First-principles data

Calculations on SnSi5 in #157 with DFT-LDA (remark: doubtful: it includes the strain energy of another functional's geometry) yield an E_form of 0.1 eV atom⁻¹. With GGA-PBEsol, we obtain for SnSi6C7 in #160 (external pressure of 8 GPa) an electron band mass of 0.42 m_0. With r2SCAN meta-GGA, we obtain for W2MoCrN4 in #164 (-3% [0001] uniaxial strain) (remark: doubtful) a mean transverse strain ε_trans of 0.752 %. With rev-vdW-DF2, we obtain for GeAs2S2Te2 in #160 a crystal density of 5.409 g/cm³, a mean nearest-neighbour distance of 2.698 Å, a lattice constant a of 3.885 Å, a c of 38.18 Å and a mean first-shell distance at the As site of 2.726 Å. With SCAN, we obtain for ordered Sn0.5Si0.5O2 in #51 (using the GeSiO4 cell parameters) a calculated VBM–CBM gap of 4.3 eV. With GGA-PBEsol, we obtain for Y4Al4Ge3Si in #38 (+1% biaxial strain parallel to (001)) a density of states N(E) averaged over approximately EF ± 0.4 eV of 0.310 states/eV per atom, an E(ε) − E(0) of 2.100 meV per atom and an average in-plane normal stress (+ tensile, − compressive) of 1.767 GPa. In experiments on SrTiO3 (Pm-3m), the volume is 11.91 Å³/atom (diffraction). Calculations on strontium titanium oxide in #99 with r2SCAN meta-GGA yield a cell volume per atom of 12 Å³ per atom. With GGA-PBE, we obtain for TiWCN in #143 (external pressure of 2.5 GPa) a volume strain εV of -0.966 %. Experimentally, Ti2O3 (R-3c) has a band gap of 0.1 eV. Calculations on titanium sesquioxide in #166 with GGA-PBE yield a calculated VBM–CBM gap of 0.6 eV. Calculations on Al3AsSb2 in #156 (+1.5% biaxial strain parallel to (11-20)) with PBE0 yield a calculated direct gap Eg,dir of 1.490 eV. With DFT-LDA, we obtain for Mo3CrN4 in C2/m (at 15 GPa) a density of states N(E) averaged over approximately EF ± 0.4 eV of 0.553 states/eV per atom and a maximum local spin moment of 0.000 μ_B. With GGA-PBE, we obtain for Zn8S7Se in P3m1 (+0.75% biaxial strain in the (0001) plane) a lattice constant a of 3.900 Å, a c of 25.21 Å, a crystal density of 4.133 g/cm³, a mean nearest-neighbour distance of 2.365 Å, a smallest first-neighbour distance of zinc of 2.350 Å and a maximum first-shell Zn–neighbour separation r_max of 2.476 Å. With rev-vdW-DF2, we obtain for YbGePCl in #160 (using the YbGeAsCl cell parameters) (remark: 4f levels left out) a calculated VBM–CBM gap of 1.0 eV. With GGA-PBE, we obtain for MgIrP2 in #160 (external pressure of 3 GPa) a calculated VBM–CBM gap of 0.0 eV. With rVV10, we obtain for CaSe2 in I4/mmm (+3% uniaxial strain along [001], other dimensions held) an E(ε) − E(0) of 2.519 meV per atom and a longitudinal stress in uniaxial tension (+) or compression (−) of 0.938 GPa. Calculations on K4SrSe2F2 in #123 (+1.2% [001] uniaxial strain) with PBE+D3(BJ) yield a cell volume per atom of 36 Å³ per atom. Calculations on TaNb5C6 in #155 (external pressure of 3 GPa) with SevenNet-l3i5 (machine-learned potential) yield a cell volume per atom of 12 Å³ per atom. Calculations on MgZnSnO4 in #74 (external pressure of 6 GPa) with GGA-PBEsol yield a cell volume per atom of 11 Å³ per atom. Calculations on ordered Si0.5Ge0.5 in #156 (+2.25% [1-100]/[0001] shear strain) with GFN1-xTB (tight binding) (remark: doubtful: the gap is so narrow that the bands may be inverted) yield an electron band mass of 0.30 m_0. With MACE-MPA-0 (machine-learned potential), we obtain for SnGe3S2Se2 in #44 an E_form of -0.3 eV atom⁻¹. Calculations on Tb2BiO2 in #139 (+3% biaxial strain parallel to (100)) with GGA-PBE yield a cell volume per atom of 22 Å³ per atom. With GGA-PBEsol, we obtain for LiCu2F5 in #63 (+1.2% [001] uniaxial strain) a maximum first-shell F–neighbour separation r_max of 2.123 Å and a mean transverse strain ε_trans of -0.291 %. With MACE-MPA-0 (machine-learned potential), we obtain for NbWSe4 in P-6m2 (remark: doubtful: it includes the strain energy of another functional's geometry) an E_form of -0.7 eV atom⁻¹. With PET-OMat-S (machine-learned potential), we obtain for ZrTiAs2 in P-6m2 (P-6m2 order with 9% unlike pairs) a shear modulus (VRH average) of 65.04 GPa, a Young's modulus (Voigt–Reuss–Hill average) of 164.6 GPa, an elastic stiffness constant C11 of 173.3 GPa, an elastic stiffness constant C12 of 71.54 GPa, an elastic stiffness constant C13 of 95.56 GPa and an elastic stiffness constant C33 of 184.8 GPa.